* MgCu2B2 (I4/mmm): GGA-PBEsol calculated E_gap 0.0 eV
* rhombohedral AlBi2Ga2Sb5 (#160), in the unit cell of In2Ga2AlSb5: LDA density of states N(E) averaged over approximately EF ± 0.2 eV 0.404 states/eV per atom
* rhombohedral Pd3Sn (#166): r²SCAN atomic volume 16 Å^3/atom; vs experimental value: Pd3Sn (Pm-3m): volume = 15.61 Å³/atom (diffraction)
* rhombohedral Ag2F6RbRh (#148): WC atomic volume 16 Å^3/atom
* orthorhombic AlMo2Rh (#65), in the unit cell of Mo2IrRh: HISS calculated E_gap 0.0 eV
* monoclinic Ag5Ba2S6Y (#12), +1% (010) biaxial strain: r²SCAN (remark: without LO-TO splitting) highest phonon wavenumber at q = 0 (without LO–TO splitting) 317 cm^-1
* tetragonal Ba2Cl2MgS2 (#139): DD-RSH-CAM calculated E_gap 4.6 eV
* cubic S8SnSr6 (#225): PET-MAD-S 1.6 (machine-learned potential) bulk elastic modulus 48 GPa